Formula & Space group & Case & Theory & Result & lab value \\
\hline
PbSnSTe & No. 12 & - & SevenNet-l3i5 (machine-learned potential) & Hill shear modulus 21.70 GPa; Young's modulus (Voigt–Reuss–Hill average) 55.83 GPa; Poisson's ratio (Voigt–Reuss–Hill average) 0.286; v_L (polycrystal) 3.264 km s⁻¹; polycrystalline shear wave velocity 1.786 km s⁻¹; elastic Debye temperature θ_D 191.6 K & - \\
Fe7Al2 & No. 164 & - & r²SCAN & formation energy -0.16 eV atom⁻¹ & - \\
AlN & - & +0.5% uniaxial deformation along [0001] & MEAM (force field) & mean atomic volume 10.5 Å³/atom & unstrained AlN (P63mc): volume 10.43 Å³/atom (diffraction) \\
SrYAgSe3 & Cmcm & - & PBEsol & min. optical phonon freq. at Γ (imag. as negative) 40.12 cm⁻¹; ⟨ε_∞⟩ 7.824; isotropically averaged refractive index n(λ → ∞) 2.797 & - \\
In4P3As & No. 156 & - & DD-RSH-CAM & calculated E_g 1.07 eV & - \\
V3MoSi2 & No. 65 & in the unit cell of Ti3MoSi2 & HSE06 & calculated E_g 0.00 eV & - \\
InGaAl4N6 & P3m1 & - & HLE17 & hole effective mass (harmonic mean over directions) 0.869 m₀ & - \\
Ga5P2As3 & C2 & on the lattice of In5P2As3 & r²SCAN & min. optical phonon freq. at Γ (imag. as negative) 91.32 cm⁻¹ & - \\